Simulation summary

[DFT-r2SCAN] orthorhombic Cr2IrSbO8 [Cmmm, #65], -0.75% uniaxial strain along [001] (remark: doubtful): atomic volume = 10 A^3/atom
[LCBOP (force field)] M-carbon (C) [C2/m]: atomic volume = 6 A^3/atom; vs experimental value: C (Fd-3m): volume 5.67 Å³/atom (293 K, diffraction)
[DFT-HSE06] tetragonal TiNaK2OF5 [I4mm, #107]: atomic volume = 15 A^3/atom
[PET-OMat-S (machine-learned potential)] Sr2Ti2Sb2OF2 [I4/mmm]: atomic volume = 20 A^3/atom
[PET-MAD-S 1.6 (machine-learned potential)] monoclinic Al2Ga4Ca3 [C2/m, #12]: atomic volume = 22 A^3/atom
[DFT-PBEsol] monoclinic BiIrO4 [C2/c, #15]: atomic volume = 12 A^3/atom
[DFT-r2SCAN] orthorhombic Hg5Mg5SrBa [Pmmm, #47]: atomic volume = 26 A^3/atom
[MACE-MPA-0 (machine-learned potential)] rhombohedral Ge5SSe2Te2 [R-3m, #166]: atomic volume = 24 A^3/atom
[PET-OMat-S+D3(BJ) (machine-learned potential)] triclinic niobium pentaiodide [P-1, #2], at 2 GPa: atomic volume = 33 A^3/atom; vs experimental value: NbI5 (P-1) at ambient pressure: volume 37.95 Å³/atom (diffraction)
[PET-OMat-S (machine-learned potential)] orthorhombic BiYLa2Te2 [Imm2, #44], +1.2% uniaxial strain along [001]: atomic volume = 34 A^3/atom
[r2SCAN+D3(BJ)+SOC] ullmannite-type BiIrS: atomic volume = 19 A^3/atom
[SevenNet-l3i5 (machine-learned potential)] tetragonal Cr2MoNbN2 [P4mm, #99], -0.5% biaxial strain in the (001) plane: atomic volume = 11 A^3/atom
[DFT-PBEsol] NaLi3H4Se4 [P2]: atomic volume = 19 A^3/atom
[SevenNet-l3i5 (machine-learned potential)] B2 InRh, +1.5% uniaxial strain along [111]: atomic volume = 17 A^3/atom; vs experimental value: unstrained InRh (Pm-3m): volume 16.32 Å³/atom (diffraction)
[vdW-DF-cx] PbCuO2 [Cmmm]: atomic volume = 14 A^3/atom
[SevenNet-l3i5 (machine-learned potential)] BaCoGa6 [P4/mmm]: atomic volume = 20 A^3/atom